Computed values

r²SCAN gives D024 Pd₃Hf a heat of formation of -0.88 eV/atom. As measured, Pd3Hf (P63/mmc) has a formation enthalpy of -354 kJ/mol (powder, direct synthesis calorimetry).

RPBE gives K₃B₆O₁₀Br in R3m, rhombohedral a heat of formation of -2.23 eV/atom.

MS2 gives TlPbI₃ (thallium lead iodide) in Cmcm, orthorhombic a heat of formation of -0.59 eV/atom.

revPBE+D3 gives chalcopyrite InLiTe₂ a heat of formation of -0.55 eV/atom.

vdW-DF3-opt2 gives antifluorite Na₂Te a heat of formation of -0.93 eV/atom. In the lab, it shows a formation enthalpy of -351.3 kJ/mol, or -1.214 eV/atom (298 K).

r2SCAN0 predicts that LiGdF4 in I41/a has a heat of formation of -4.09 eV/atom.

HSE06 predicts that Nb₅Si₃ (niobium silicide) in I4/mcm, tetragonal has a heat of formation of -0.82 eV/atom. Measurements on Nb5Si3 (I4/mcm) find a formation enthalpy of -486 kJ/mol (298 K).

PBE0 predicts that rock-salt RbI in Fm-3m has a heat of formation of -1.67 eV/atom. Experiment gives RbI (Fm-3m) a formation enthalpy of -334 kJ/mol (cubic, 298 K).